Computed values

ε-bismuth oxide, biaxially strained by +1% in the (100) plane
functional: CHGNet 0.3.0 (machine-learned potential)
volume: 17.5 Å3/atom
measured: unstrained Bi2O3 (Pccn): volume = 17.62 Å³/atom (293 K, diffraction)

orthorhombic Y3Pt2Ga9 in Immm, orthorhombic, biaxially strained by +0.5% in the (100) plane
functional: PET-MAD-S 1.6 (machine-learned potential)
energy relative to the unstrained structure: 0.478 meV/atom
average in-plane normal stress (+ tensile, − compressive): 0.827 GPa

tetragonal Co3NiSi8 in I4/mmm, tetragonal, biaxially strained by +2% in the (001) plane
functional: SCAN
electronic density of states near the Fermi level (within about 0.4 eV): 0.244 states/eV per atom
energy relative to the unstrained structure: 7.404 meV/atom
average in-plane normal stress (+ tensile, − compressive): 4.425 GPa

MoSnSe4, nanosheet
functional: revPBE
work function Φ: 5.11 eV